K2PdCd2Cl8 (space group C2/m) / hybrid DFT (HSE06) / computed energy band gap: 3.4 eV
TiIr2Ga (space group Fm-3m, no. 225) / AM05+SOC / computed energy band gap: 0.0 eV
Zr4RhCo3 (space group P4/mmm, no. 123) / DFT (r2SCAN) / computed energy band gap: 0.0 eV
3R-tungsten disulphide (space group R3m, no. 160) / LDA (VWN) / computed energy band gap: 1.0 eV; vs observed: optical gap 2.07 eV (3R)
CaYSe2 (space group Fd-3m) / DFT (r2SCAN) / computed energy band gap: 0.0 eV
SrP6 (space group Fddd, no. 70) / DFT (r2SCAN) / computed energy band gap: 0.0 eV
β-vanadia / rev-vdW-DF2 / computed energy band gap: 1.4 eV; vs observed: V2O5 (orthorhombic, Pmmn): optical gap 2.2 eV (single crystal, optical absorption edge)
RbKBrI (space group P4/mmm, no. 123), +1.6% biaxial strain parallel to (110) / DFT (r2SCAN) / computed energy band gap: 4.6 eV
Pt4Cu5Al3 (space group P3m1), on the lattice of Ag4Cu5Al3 / SOGGA / computed energy band gap: 0.0 eV
LiBa2CuAs2 (space group P-6m2, no. 187) / hybrid DFT (HSE06) / computed energy band gap: 1.1 eV
HfSn3S6Se2 (space group P3m1), +1.5% biaxial strain in the (10-10) plane / HSE06+D3 / computed energy band gap: 1.1 eV
ScBiO3 (space group P-3m1) / hybrid DFT (HSE06) / computed energy band gap: 2.8 eV
molybdenum(IV) sulfide (space group P63mc, no. 186) / r2SCAN+rVV10 / computed energy band gap: 0.0 eV
CaMg5As4 (space group P-3m1, no. 164), -1% biaxial strain parallel to (0001) / hybrid DFT (HSE06) / computed energy band gap: 1.8 eV
HfTiCr4 (space group Pmma, no. 51) / r2SCAN+rVV10 / computed energy band gap: 0.0 eV
AgCoF4 (space group Cmmm, no. 65) / MGGAC / computed energy band gap: 0.3 eV
trinickel tetraselenide (space group R-3m, no. 166) / rev-vdW-DF2 / computed energy band gap: 0.0 eV; vs observed: Ni3Se4 (C2/m): band gap 0 eV (metallic, no gap)
C8H5NiS5 (space group P21, no. 4), at a pressure of 6 GPa / AK13 / computed energy band gap: 0.3 eV
C17H10FN3O2 (space group P-1, no. 2), at a pressure of 1.5 GPa / rMS-RPBEl / computed energy band gap: 2.3 eV
YLiO2 (space group P63/mmc, no. 194) / CAM-B3LYP / computed energy band gap: 8.0 eV
Sr2HfTiSe6 (space group P4mm, no. 99) / r2SCAN-L / computed energy band gap: 0.0 eV
Li2Al2SeS3 (space group P1, no. 1), ordered, space group P1, 58% unlike pairs / DFT (r2SCAN) / computed energy band gap: 2.6 eV
Cu2Tl2SiGeSe8 (space group C2, no. 5), fixed Cu2In2SiGeSe8 cell / hybrid DFT (HSE06) / computed energy band gap: 1.2 eV
CS2 (space group P42/mnm) / TASK / computed energy band gap: 3.9 eV
HfSn2S2Te2Se2 (space group C2/m, no. 12) / HSE06+D3(BJ) / computed energy band gap: 0.0 eV
C8H16N2O8S2 (space group P-1), -0.5% uniaxial strain along [001] / rVV10 / computed energy band gap: 3.1 eV
Ti2IrPtNi2Ga2 (space group P-4m2, no. 115), fixed Ti2IrPtNi2Al2 cell / PBEsol+DMFT / computed energy band gap: 0.0 eV
Y2ZnIn (space group P4/mmm, no. 123) / BEEF-vdW / computed energy band gap: 0.0 eV
SnPtS3Te (space group P3m1, no. 156) / rev-vdW-DF2 / computed energy band gap: 0.0 eV
delafossite copper(I) aluminate (space group R-3m, no. 166), +1% [0001] uniaxial strain / hybrid DFT (HSE06) / computed energy band gap: 3.4 eV
Pd3In (space group Pm-3m, no. 221), +3.6% (110) biaxial strain, out-of-plane dimension fixed / DFT-PBEsol / computed energy band gap: 0.0 eV
titanium nitride bromide (space group R-3m, no. 166) / rev-vdW-DF2 / computed energy band gap: 0.5 eV